Calculated properties

BaNi(SeO3)2 (R-3) was studied in r2SCAN+U, where its formation energy per atom equals -1.60 eV atom⁻¹.

AlGa2O6Sc (R3) was studied in r2SCAN meta-GGA, where its shear modulus μ equals 102 GPa and its E-modulus equals 264 GPa.

Within r2SCAN meta-GGA, Mg3Mo (P-3m1) is found to have a volume of 19.1 Å^3/atom.

InO3Ru (R3c) was studied in r2SCAN meta-GGA, where its net magnetic moment μ equals 0.20 μ_B/atom.

LiYVO4 (Cmcm) was studied in r2SCAN meta-GGA, where its shear modulus μ equals 46 GPa and its E-modulus equals 121 GPa.

When MgSe (phase not stated) is measured, the density is 4.21 g/cm³ and the cohesive energy is 3.43 eV per atom (heats of formation). Within r2SCAN meta-GGA, MgSe (P42/mnm) is found to have a density of 3.13 g/cm³, a decomposition energy (negative if stable) of 30 meV per atom and a cohesive energy of the solid of 3.56 eV atom⁻¹.

MgP4Pd5 (Pnnm) was studied in r2SCAN+rVV10, where its volume equals 15.6 Å^3/atom.

As measured, As2CdGe (I-42d) has a band gap of 0.57 eV. chalcopyrite As2CdGe was studied in r2SCAN+rVV10, where its theoretical electronic band gap equals 0.16 eV.

Ca6NaNi3O12 (C2) was studied in r2SCANh, where its formation energy per atom equals -2.31 eV atom⁻¹.

Within r2SCAN meta-GGA, Ba2Sn2Te (R-3m) is found to have a shear modulus μ of 20 GPa and an E-modulus of 51 GPa.

Within r2SCAN+rVV10, InSbSn3 (Cm) is found to have a volume of 34.9 Å^3/atom.

NaNiO4Os (Pmc21) was studied in r2SCAN+U, where its net magnetic moment μ equals 0.08 μ_B/atom.